tetragonal F3KLi2 [I4/mmm, #139]
functional: r2SCAN+rVV10
calculated band-gap energy: 8.10 eV

tetragonal Ba2O5W [P4mm, #99]
functional: HSE
calculated band-gap energy: 4.57 eV
experiment: Ba2O5W (Pnma): band gap 3.9 eV (powder, UV-vis diffuse reflectance)